Calculated properties

PtLaNa₄Si₃ (Pmmn, no. 59)
functional: r2SCAN meta-GGA
atomic volume: 26.6 Å^3/atom

aluminum arsenide
functional: GGA-PBE
atomic volume: 23.5 Å^3/atom
measured: volume = 22.67 Å³/atom (diffraction)

InBa₂BSe₅ (Pmc2₁, no. 26)
functional: r2SCAN meta-GGA
atomic volume: 30.0 Å^3/atom

Ir₂P₂SeS (P2₁, no. 4)
functional: r2SCAN meta-GGA
atomic volume: 15.9 Å^3/atom